Compound; Symmetry; Case; Method; Remark; Computed minimum direct energy gap [eV]; lab value
ZnBi₂B₂O₇; No. 32; on the r2SCAN structure; HSE06 with spin-orbit coupling; -; 3.66; -
In₂Ba₂Se₅; No. 61; -; GGA-PBEsol; -; 1.38; -
SrHI3O9; P21/c; -; r2SCAN0; -; 5.83; -
seligmannite CuPbAsS₃; -; -; HSE06, corrected for spin-orbit coupling; -; 1.34; band gap 1.33 eV (295 K)
InCdCsTe₃; No. 15; on the r2SCAN+rVV10 structure; r2SCANh; -; 2.25; band gap 1.78 eV (direct)
orthorhombic FeYO₃; No. 62; -; GGA-PBEsol; -; 0.37; band gap 2.58 eV
SnCoCu₂S₄; No. 121; -; B3LYP; -; 1.84; -
La3CuO2S3; Pnma; on the r2SCAN structure; DD-RSH-CAM with spin-orbit coupling; -; 2.15; -
CuCa₂O₃; No. 71; -; HSE06+D3; -; 3.72; -
trirutile Ta₂CoO₆; -; -; r2SCAN+D3; -; 1.74; band gap 3.22 eV (trirutile, powder, UV-Vis diffuse reflectance)
layered CoLiO₂; -; on the r2SCAN+U structure; B3LYP; -; 4.44; -
VAgRb₂S₄; No. 70; on the r2SCAN+rVV10 structure; CAM-B3LYP; -; 5.28; -
ZnBaOS; No. 63; -; HSE; -; 3.65; -
wurtzite MgTe; No. 186; on the r2SCAN+rVV10 structure; PBE0; -; 4.02; band gap 3.49 eV (β, wurtzite, direct)
Zn₂MoO₇Te; No. 4; -; GGA-PBEsol; -; 3.32; -
Tl₂SeO₄; No. 62; -; MS2; it relaxed far from the starting structure; 3.50; -